First-principles data

r2SCAN+rVV10 run on Ruddlesden-Popper Sr₂TiO₄ supercell (4 f.u.) in which Ba replaces 4 of the Sr atoms, lowest arrangement found, stress-free, space group P4/nmm, the ideal Ruddlesden-Popper cell's axes a ≤ b (remark: not checked against measurements) finished: a-axis length = 3.937 Å, b-axis length = 3.937 Å, cell parameter along the c axis = 12.928 Å, V/f.u. = 100.19 Å^3, mean bridging-anion bond angle between neighbouring octahedra = 179.9 degrees
r2SCAN+rVV10 run on Zn-Si co-doped wurtzite AlN with 16.7% Zn and 16.7% Si on the cation sites, (0001) film, 0% biaxial strain, one Al₃₂Zn₈Si₈N₄₈ SQS (remark: not checked against measurements) finished: cell length a = 3.098 Å, unit-cell edge c = 4.998 Å
r²SCAN run on Pt₅TlP in P4/mmm, tetragonal finished: cell length a = 3.970 Å, unit-cell edge length c = 7.158 Å
LDA run on layered hexagonal phase of Al₀.₇₅Sc₀.₂₅N with an indium cation fraction of 8.33%, constrained to stay flat, relaxed lattice parameters and positions (zero stress), one Al₃₂Sc₁₂In₄N₄₈ SQS, no configurational averaging (remark: not checked against measurements) finished: cell length a = 3.410 Å, unit-cell edge c = 4.272 Å
RPBE run on H-phase Ti₂AlC finished: cell length a = 3.0856 Å, unit-cell edge length c = 13.8438 Å [measured: a = 3.06, c = 13.647 Å (powder XRD)]
r²SCAN run on layered hexagonal (held flat) GaN with Mg on 25% of the cation sites and Si on 25% of the cation sites, stress-free, one quasi-random Ga24Mg12Si12N48 cell (remark: not checked against measurements) finished: cell length a = 3.312 Å, unit-cell edge c = 4.482 Å
LDA run on layered hexagonal phase of ZnO with a calcium cation fraction of 50%, constrained to stay flat, relaxed lattice parameters and positions (zero stress), one Zn₂₄Ca₂₄O₄₈ SQS, no configurational averaging (remark: not checked against measurements) finished: cell length a = 3.627 Å, unit-cell edge c = 4.584 Å
GGA-PBEsol run on perovskite BaTiO₃ with 2 substitutional Nb_Ti and 1 V_Ba in 8 formula units, lowest-energy configuration found, zero stress, space group Cm, pseudocubic axes with a ≤ b ≤ c (remark: not checked against measurements) finished: a-axis length = 3.991 Å, b-axis length = 3.991 Å, cell parameter along the c axis = 4.002 Å, V/f.u. = 63.75 Å^3, mean bridging-anion bond angle between neighbouring octahedra = 173.6 degrees, maximum lattice angle deviation from 90° = 0.2 degrees